DFT (PBEsol) gives Ag1 Ir1 Mo1 W1 (No. 51) a volume of 15.1 Å³ per atom.

r2SCAN meta-GGA predicts that RuRh3Co5 (Fmm2) has a volume of 12.5 Å³ per atom.

DFT (PBEsol) predicts that Pt3 Sn4 (No. 12) has a volume of 20.5 Å³ per atom.

WC predicts that Fe2 Nb1 P2 Zr1 (No. 31) has a volume of 13.1 Å³ per atom.

r2SCAN meta-GGA predicts that Au2 Mg1 S3 Se1 Si1 (No. 8) has a volume of 22.4 Å³ per atom.

When AuSn4 (Aea2) is measured, the volume is 24.84 Å³/atom (diffraction). r2SCAN meta-GGA gives eta-AuSn4 (Ccce) a volume of 25.5 Å³ per atom.

DFT (PBEsol) gives Bi3 O6 Sc1 (No. 148) a volume of 15.7 Å³ per atom.

PET-OMAD-S (machine-learned potential) gives Al1 Ga1 Pt2 Zr2 (No. 38) a volume of 16.8 Å³ per atom.

DFT (PBEsol) predicts that Ni5 Pd1 Se4 Te4 (No. 44) has a volume of 19.5 Å³ per atom.

SevenNet-l3i5 (machine-learned potential) predicts that CsTaAsPO8 (Cm) has a volume of 18.3 Å³ per atom.

SevenNet-0+D3(BJ) (machine-learned potential) predicts that In3SeF7 (P3m1) has a volume of 21.0 Å³ per atom.

PET-MAD-S 1.6 (machine-learned potential) gives CaPt2Ga2 (P4/nmm) a volume of 18.8 Å³ per atom.

r2SCAN meta-GGA predicts that Cs2 I6 K1 Na3 (No. 8) has a volume of 42.8 Å³ per atom.

SevenNet-0 (machine-learned potential) predicts that P3 Sb1 Ti1 (No. 6) has a volume of 18.4 Å³ per atom.

PET-OMat-S (machine-learned potential) gives V5Ru3 (Cmmm) a volume of 13.5 Å³ per atom.

DFT (PBEsol) gives Ag7 Ba3 Pd2 (No. 166) a volume of 22.2 Å³ per atom.

In the lab, TiO (Fm-3m) shows a volume of 9.11 Å³/atom (diffraction). MS0 gives rocksalt titanium monoxide a volume of 9.7 Å³ per atom.

DFT (PBEsol) predicts that Cd1 Hg1 Mg1 Pb1 Se4 (No. 82) has a volume of 30.2 Å³ per atom.

r2SCAN meta-GGA gives Ba1 Ge1 Li2 O4 (No. 121) a volume of 13.0 Å³ per atom.

HSE06 hybrid DFT gives Mg2Cd2Zn4Te5Se3 (Pm) a volume of 29.2 Å³ per atom.

r2SCAN meta-GGA predicts that RhPtCu4 (P4/mmm) has a volume of 12.6 Å³ per atom.

r2SCAN+D3(BJ)-ATM gives Sb2OSSe (C2/m) a volume of 23.0 Å³ per atom.

DFT (PBEsol) predicts that Ni12ZnGe3 (Im-3m) has a volume of 10.9 Å³ per atom.

MACE-MPA-0 (machine-learned potential) gives Pd3 W1 (No. 139) a volume of 15.2 Å³ per atom.

r2SCAN meta-GGA gives Pd8 Pt4 Ti3 Zr1 (No. 139) a volume of 15.2 Å³ per atom.

r2SCAN+SOC predicts that Ba1 Mo3 Te3 (No. 176) has a volume of 26.5 Å³ per atom.

PET-MAD-S 1.6 (machine-learned potential) gives Au4AgIn (P2/m) a volume of 18.3 Å³ per atom.

PET-OMat-S (machine-learned potential) gives C3 Ru2 Ta2 (No. 2) a volume of 12.0 Å³ per atom.

DFT (PBEsol) predicts that Zr2TiPd5 (I4/mmm) has a volume of 16.4 Å³ per atom.

r2SCAN meta-GGA gives BaAl4O7 (P63/m) a volume of 11.6 Å³ per atom.

DFT (PBEsol) gives Ba2SrMnS5O (I4mm) a volume of 23.0 Å³ per atom.

DFT (PBEsol) gives NiPd5Fe2 (I4/mmm) a volume of 13.5 Å³ per atom.